First-principles data

Compound	Symmetry	Case	Method	Remark	Result	observed
CdHgS2	P3m1, no. 156	-	Stillinger-Weber (force field)	-	elastic stiffness constant C44 29.37 GPa	-
In3P2As	I-4m2, no. 119	-	GFN1-xTB (tight binding)	-	elastic stiffness constant C44 25.17 GPa; Hill-averaged Poisson ratio 0.354; estimated Vickers hardness (empirical correlation) 3.038 GPa; polycrystalline longitudinal sound velocity 4.256 km/s; S-wave velocity of the polycrystalline material 2.021 km/s; elastic Debye temperature θ_D 225.5 K	-
HfB	Fm-3m, no. 225	on the lattice of HfC	optB88-vdW	doubtful	elastic stiffness constant C44 67.90 GPa	-
TiNbCSi	R3m, no. 160	-	PET-OMAD-S (machine-learned potential)	-	elastic stiffness constant C44 41.20 GPa; Hill-averaged Poisson ratio 0.340; polycrystalline longitudinal sound velocity 6.710 km/s; S-wave velocity of the polycrystalline material 3.305 km/s; elastic Debye temperature θ_D 466.7 K	-
Ga2PAs	P3m1, no. 156	on the lattice of In2PAs	PBEsol	doubtful	elastic stiffness constant C44 29.11 GPa; Hill-averaged Poisson ratio -0.004; polycrystalline longitudinal sound velocity 4.063 km/s; S-wave velocity of the polycrystalline material 2.879 km/s; elastic Debye temperature θ_D 310.6 K	-
YSc2Al3N6	P3m1, no. 156	-	PET-OMAD-S (machine-learned potential)	-	elastic stiffness constant C44 130.1 GPa; Hill-averaged Poisson ratio 0.223; polycrystalline longitudinal sound velocity 9.305 km/s; S-wave velocity of the polycrystalline material 5.558 km/s; elastic Debye temperature θ_D 844.1 K	-
Ca4Cu2PbBi	R-3m, no. 166	-	PET-OMAD-S (machine-learned potential)	-	elastic stiffness constant C44 21.40 GPa	-
HgZnSSe	P3m1	-	PBEsol	-	elastic stiffness constant C44 17.90 GPa; Hill-averaged Poisson ratio 0.348; polycrystalline longitudinal sound velocity 3.706 km/s; S-wave velocity of the polycrystalline material 1.789 km/s; elastic Debye temperature θ_D 207.7 K	-
Ca10As5ClBr4	R-3m, no. 166	-	PET-OMat-S (machine-learned potential)	-	elastic stiffness constant C44 14.50 GPa	-
NbMoN2	P6_3/mmc, no. 194	-	MACE-MPA-0 (machine-learned potential)	-	elastic stiffness constant C44 147.6 GPa	-
B2 PdAl	-	-	r2SCAN	-	elastic stiffness constant C44 92.15 GPa; T_m 1799 K; Hill-averaged Poisson ratio 0.346; polycrystalline longitudinal sound velocity 5.677 km/s; S-wave velocity of the polycrystalline material 2.752 km/s; elastic Debye temperature θ_D 380.1 K	melting point 1918 K
LaNbC2	R-3m, no. 166	-	PET-OMat-S (machine-learned potential)	-	elastic stiffness constant C44 116.2 GPa; Hill-averaged Poisson ratio 0.244; polycrystalline longitudinal sound velocity 6.569 km/s; S-wave velocity of the polycrystalline material 3.823 km/s; elastic Debye temperature θ_D 514.2 K	-